Calculated properties

Crystal & Symmetry & System & Method & Remark & Result & observed \\
\hline
cubic InCu$_2$Hf & Fm$\bar{3}$m & - & DFT-HSE06 & - & computed E$_g$ 0.00 eV & - \\
orthorhombic Ag$_3$PS$_4$ (silver thiophosphate) & Pmn2$_1$ & under biaxial strain of +1.5% in the (001) plane, other dimensions fixed & DFT-HSE06 & - & average distance from each atom to its closest neighbor 2.252 Å; min. P–1NN distance 2.053 Å; maximum first-shell bond length around phosphorus 2.070 Å & - \\
CaSnO3 & Imma & - & DFT-r2SCAN & - & computed E$_g$ 3.00 eV & CaSnO3 (Pnma): optical gap 4.44 eV (at an unstated temperature) \\
rhombohedral TlZnAs$_3$O$_6$ & R3 & - & HSE03 & doubtful & harmonic average of the effective mass of holes over crystal directions 1.206 m_e & - \\
tetragonal NiMgSi & P4/nmm & - & DFT-r2SCAN & without LO-TO splitting & ω$_{max}$(Γ) 352 cm^-1 & - \\
rhombohedral potassium niobate & R3m & +0.5% uniaxial strain parallel to [1$\bar{1}$00] & DFT-r2SCAN & doubtful: the cells may differ in a second way, such as a distortion that only some of them made, so their differences needn't come from the stated change & computed E$_g$ 2.73 eV & - \\
Hf2Pt2ZnHg & C2/m & -0.8% biaxial strain in the (001) plane & DFT-PBEsol & - & minimum optical phonon frequency ω$_{min}$ at the Γ point (imaginary modes negative) 57.72 cm^-1 & - \\
triclinic AgBaO$_4$ & P$\bar{1}$ & - & DFT-HSE06 & - & mass density 5.344 g/cm³; average distance from each atom to its closest neighbor 1.839 Å; lattice parameter a 4.792 Å; b 6.172 Å; lattice parameter c 6.654 Å; average nearest-neighbor distance at the 4-coordinate Ag site 2.006 Å & - \\
trigonal MoZr$_5$N$_6$ & P$\bar{3}$m1 & - & HISS & - & computed E$_g$ 0.00 eV & - \\
tetragonal AuRhSr$_2$N & P4/mmm & - & DFT-r2SCAN & - & E$_{form}$ -0.75 eV atom⁻¹ & - \\
monoclinic Pt$_6$Fe$_3$Sc$_2$Zr & C2/m & - & r2SCAN+rVV10 & - & density of states within about 0.4 eV of the Fermi energy 0.420 states/eV per atom; spin polarization P close to the Fermi level -68.66 %; highest spin moment of any atom 2.890 μ_B & - \\
orthorhombic AlGa$_5$N$_6$ & Pmm2 & - & HSEsol+SOC & - & computed E$_g$ 3.27 eV & - \\
K3AlGa2O6 & C2/m & - & DFT-r2SCAN & - & static dielectric constant κ 10.6 & - \\
rhombohedral Ag$_3$K$_3$Sb$_2$ & R$\bar{3}$m & - & DFT-HSE06 & - & computed E$_g$ 1.77 eV & - \\
monoclinic Al$_4$Ag$_3$CuTa$_4$ & P2/m & - & DFT-PBEsol & - & bulk elastic modulus 173 GPa & - \\
rhombohedral SnIn$_2$BaO$_6$ & R3 & - & DFT-r2SCAN & - & static dielectric constant κ 13.0 & - \\
monoclinic MgH$_4$O$_2$Cl$_2$ & C2/m & - & DFT-HSE06 & - & computed E$_g$ 6.82 eV & - \\
monoclinic AuSbO$_4$ & C2/c & - & PET-OMAD-S (machine-learned potential) & without LO-TO splitting & ω$_{max}$(Γ) 673 cm^-1 & - \\
orthorhombic Ca$_2$SiAl & Cmcm & - & DFT-PBEsol & - & E$_{form}$ -0.39 eV atom⁻¹ & - \\
Ga3AlAs3N & Pmm2 & - & r2SCAN+rVV10 & - & density of states within about 0.2 eV of the Fermi energy 0.023 states/eV per atom & - \\
rhombohedral CuV$_3$Hf$_2$ & R$\bar{3}$m & at the lattice parameters of Hf$_2$V$_3$Pt & DFT-r2SCAN & - & density of states within about 0.2 eV of the Fermi energy 1.055 states/eV per atom; Drude plasma energy ħω_p averaged over directions 3.530 eV; basal-plane Drude plasma energy ħω_p 3.544 eV; c-axis Drude plasma frequency 3.501 eV; ρ$_{0λ}$ averaged over transport directions 11.17 10⁻¹⁶ Ω m²; basal-plane ρλ 11.01 10⁻¹⁶ Ω m² & - \\
rhombohedral SnPdAu$_2$ & R3m & at the lattice parameters of Au$_2$CuSn & DFT-HSE06 & - & density of states within about 0.2 eV of the Fermi energy 0.312 states/eV per atom; average v$_F$ 10.30 10⁵ m/s & - \\
orthorhombic LuBO$_3$ (lutetium borate) & Pmmn & - & DFT-HSE06 & - & computed smallest direct gap 5.689 eV & - \\
monoclinic SnSr$_2$O$_2$SeS & Cm & -0.5% (100) biaxial strain & TASK & - & computed smallest direct gap 3.284 eV & - \\
B19 IrW & - & -0.75% (100) biaxial strain & DFT-HSE06 & - & density of states within about 0.2 eV of the Fermi energy 0.482 states/eV per atom; average v$_F$ 6.573 10⁵ m/s; strain-induced change in total energy 3.813 meV atom⁻¹; mean biaxial stress (tension positive) -5.681 GPa & - \\
trigonal Al$_4$YZn & P$\bar{3}$m1 & - & PET-OMat-S (machine-learned potential) & - & E$_{form}$ -0.19 eV atom⁻¹ & - \\
trigonal Fe$_2$SrSb$_2$ & P$\bar{3}$m1 & - & DFT (LDA) & - & density of states within about 0.2 eV of the Fermi energy 0.780 states/eV per atom; spin polarization P close to the Fermi level -34.39 %; highest spin moment of any atom 2.086 μ_B & - \\
rhombohedral Al$_4$CuPtRh$_2$ & R$\bar{3}$m & - & DFT-HSE06 & - & minimum optical phonon frequency ω$_{min}$ at the Γ point (imaginary modes negative) 79.44 cm^-1 & - \\
rhombohedral ZnNa$_4$AsP & R3m & - & DFT-r2SCAN & - & harmonic average of the effective mass of holes over crystal directions 0.798 m_e; highest Γ-point phonon frequency of the simulation cell 407.6 cm^-1; E$_{mix}$ (ref. Na$_4$ZnAs$_2$ and Na$_4$ZnP$_2$, both R$\bar{3}$m) 1.303 meV atom⁻¹ & - \\
orthorhombic Zr$_3$MgN & Pmmm & -2.4% (100) biaxial strain & DFT-HSE06 & - & computed E$_g$ 0.00 eV & - \\
trigonal Cd$_5$MgS$_2$Te$_4$ & P3m1 & - & r2SCAN+D4 & - & computed E$_g$ 0.66 eV & - \\
orthorhombic V$_2$ZrC$_2$ & Immm & - & DFT-HSE06 & - & density of states within about 0.2 eV of the Fermi energy 0.276 states/eV per atom; G$_{Hill}$ 155.3 GPa; modulus of elasticity (Hill average) 370.5 GPa; isotropic Poisson ratio (VRH) 0.193; speed of sound (longitudinal, polycrystalline) 8.267 km/s; aggregate shear-wave velocity V$_S$ 5.100 km/s & - \\